Computed values

[r2SCAN+rVV10] Fe(SCN)2 (C2/m, no. 12): magnetization M = 0.0 μB per atom
[r2SCAN meta-GGA] Sc4Pt7Ga6 (R3m, no. 160): formation energy per atom = -1.0 eV per atom
[r2SCAN+D4] Hg2OI (P2/m, no. 10): volumetric mass density = 8.50 g/cm³, energy relative to the most stable decomposition products = 10 meV/atom
[r2SCAN+U] Cs2Co2O5 (Cmc21, no. 36): volumetric mass density = 4.38 g/cm³, energy relative to the most stable decomposition products = 87 meV/atom
[r2SCAN meta-GGA] PbWS2 (P63/mmc, no. 194): calculated band gap E_g = 0.0 eV
[r2SCAN meta-GGA] YFeO2 (R-3m, no. 166): volume = 16 Å3/atom
[r2SCAN meta-GGA] Mn2Ni2Ga (I4mm, no. 107): volumetric mass density = 7.73 g/cm³, cohesive energy = 3.99 eV per atom, N(E_F) = 0.448 per eV per atom
[r2SCAN meta-GGA] Bi2WO6 (C2/m, no. 12): volume = 14 Å3/atom; vs lab value: volume 14.40 Å³/atom (diffraction)
[r2SCAN0] KMgBe3F9 (P63, no. 173): formation energy per atom = -3.6 eV per atom
[r2SCAN meta-GGA] SrAu2Sn2 (P4/nmm, no. 129): magnetization M = 0.0 μB per atom
[r2SCAN meta-GGA] Cs2OsO4 (Amm2, no. 38): volume = 20 Å3/atom
[r2SCAN meta-GGA] CePdSn (Pnma, no. 62): largest atom-resolved magnetic moment = 0.97 μB, magnetization = 0.00 T, absolute spin polarisation at the Fermi level = 0.0 %, energy of the lowest non-ferromagnetic order relative to the ferromagnetic state = -5 meV per magnetic atom
[HSE06 hybrid DFT] POCl3 (Pnma, no. 62): calculated smallest valence-to-conduction band separation at the same k-point = 6.19 eV
[r2SCAN+rVV10] KNiCl3 (Pm-3m, no. 221): volumetric mass density = 3.13 g/cm³, energy relative to the most stable decomposition products = 31 meV/atom, cohesive energy = 3.53 eV per atom
[r2SCAN+rVV10] Li3Ti3Cl14 (P1, no. 1): volume = 24 Å3/atom
[r2SCAN meta-GGA] Y12Os2Cu2Ag3 (Immm, no. 71): magnetization M = 0.0 μB per atom
[r2SCAN+rVV10] CsICl2 (Pnnm, no. 58): magnetization M = 0.0 μB per atom
[r2SCAN meta-GGA] NiPtAl3 (P-3m1): formation energy per atom = -0.9 eV per atom
[HSEsol] TlAl2TeBr5 (P-1): formation energy per atom = -1.1 eV per atom
[r2SCAN meta-GGA] B2 IrGa: formation energy per atom = -0.4 eV per atom; vs lab value: formation enthalpy -86.6 kJ/mol (give or take 0.019, by direct synthesis calorimetry)
[HSE06 hybrid DFT] RbNa2AuS2 (C2/m, no. 12): magnetization M = 0.0 μB per atom
[r2SCAN meta-GGA] Ce6CoSi3 (Immm): largest atom-resolved magnetic moment = 0.92 μB, magnetization = 0.24 T, absolute spin polarisation at the Fermi level = 62 %
[optB86b-vdW] CsLiCl2 (P4/nmm, no. 129): calculated smallest valence-to-conduction band separation at the same k-point = 5.47 eV
[r2SCAN+rVV10] KTiTe2 (R3m, no. 160) (remark: the magnetic order is undecided): largest atom-resolved magnetic moment = 0.89 μB, magnetization = 0.00 T, energy of the lowest non-ferromagnetic order relative to the ferromagnetic state = 0.0 meV per magnetic atom
[r2SCAN+rVV10] FeOCl (Imma, no. 74): largest atom-resolved magnetic moment = 3.60 μB, magnetization = 0.00 T, energy of the lowest non-ferromagnetic order relative to the ferromagnetic state = -274.5 meV per magnetic atom
[r2SCAN meta-GGA] TlGaTe2 (I4/mcm, no. 140): volumetric mass density = 6.92 g/cm³, energy relative to the most stable decomposition products = -70 meV/atom, cohesive energy = 2.82 eV per atom
[r2SCAN meta-GGA] GdLuAsS (R3m, no. 160): largest atom-resolved magnetic moment = 7.03 μB, magnetization = 0.00 T, absolute spin polarisation at the Fermi level = 0.0 %, energy of the lowest non-ferromagnetic order relative to the ferromagnetic state = -9 meV per magnetic atom
[r2SCAN+rVV10] RuOCl2F (C2/m): largest atom-resolved magnetic moment = 1.09 μB, magnetization = 0.00 T, energy of the lowest non-ferromagnetic order relative to the ferromagnetic state = -209 meV per magnetic atom
[r2SCAN meta-GGA] Mg2IrH5 (P4/nmm, no. 129): volumetric mass density = 5.63 g/cm³, energy relative to the most stable decomposition products = -20 meV/atom, cohesive energy = 3.21 eV per atom
[r2SCAN meta-GGA] Li7Sc2U2N8 (I4/mmm, no. 139): formation energy per atom = -1.1 eV per atom
[r2SCAN meta-GGA] K2VAsO5 (Pm, no. 6): volume = 17 Å3/atom
[r2SCAN+rVV10] NaGeOsO5 (C2/c, no. 15): calculated band gap E_g = 1.1 eV